According to DFT-HSE06, GeTaO$_4$F (P4/n, No. 85) has a theoretical bandgap of 6.2 eV.

At the r²SCAN+rVV10 level, aluminum bismuth antimonide (Al$_4$BiSb$_3$) (Pmn2$_1$, No. 31) shows a theoretical bandgap of 1.1 eV.

According to DFT-HSE06, manganese gallium sulfide (Mn$_2$Ga$_2$S$_5$) (P$\bar{3}$m1, No. 164) has a theoretical bandgap of 1.5 eV. Experimentally, Mn2Ga2S5 (P-3m1) has a band gap of 1.58 eV (powder, diffuse reflectance).

According to r²SCANh, FeAsO$_3$ (C2/m, No. 12) has a theoretical bandgap of 3.3 eV.

At the DD-r²SCANH with spin-orbit coupling level, cubic perovskite BaZrO$_3$ shows a theoretical bandgap of 5.6 eV. When it is measured, the band gap is 5.02 eV (powder, diffuse reflectance).

At the DFT-r2SCAN level, titanium tantalum carbide (Ti$_3$TaC$_4$) (R$\bar{3}$m, No. 166) shows a theoretical bandgap of 0.0 eV.

According to DFT-HSE06, lanthanum molybdenum sulfide (La$_2$Mo$_3$S$_{12}$) (P$\bar{4}$2$_1$m, No. 113) has a theoretical bandgap of 1.7 eV.

According to DFT-r2SCAN, copper beryllium aluminum oxide (CuBe$_3$AlO$_5$) (R3m, No. 160) has a theoretical bandgap of 2.7 eV.